First-principles data

* hedenbergite (CaFeSi2O6): PBE+U isotropic shear modulus 40.5 GPa, polycrystalline elastic modulus E 106 GPa, Poisson coefficient ν in the isotropic approximation 0.314, elastic stiffness coefficient c11 178 GPa, elastic stiffness coefficient c12 70.6 GPa, elastic stiffness coefficient c13 54.4 GPa [experimental value: shear modulus 61.8 GPa (Brillouin scattering)]
* Ruddlesden–Popper Sr3Ti2O7 [I4/mmm, no. 139]: SCAN E_form -3.42 eV/atom
* CsCl-type ScIr: PBE E_form -1.03 eV/atom [experimental value: formation enthalpy -179.4 kJ/mol, or -0.9297 eV/atom (powder, direct synthesis calorimetry)]
* β-AgI [P6_3mc, no. 186]: r2SCAN+D4 cell parameter a 4.622 angstrom, unit cell dimension c 7.560 angstrom [experimental value: a = 4.592, c = 7.51 Å (wurtzite)]
* hexagonal LaBr3, on the r2SCAN+rVV10 structure: CAM-B3LYP calculated E_gap 7.60 eV [experimental value: optical gap 5.4 eV (10 K, synchrotron luminescence excitation spectra)]
* Cs2Hg6S7 [P4_2nm, no. 102]: r2SCAN-L E_form -0.49 eV/atom
* honeycomb Li2IrO3: HSE06+D3 cell parameter a 5.024 angstrom, unit cell dimension b 8.703 angstrom, unit cell dimension c 5.014 angstrom, beta 109.39 deg [experimental value: a = 5.175, b = 8.936, c = 5.119 Å (single crystal, 295 K, single-crystal X-ray diffraction, on the paper's own axes)]
* BiMn2O5 [Pbam]: rev-vdW-DF2 calculated E_gap 0.76 eV [experimental value: band gap 1.2 eV (approximate value)]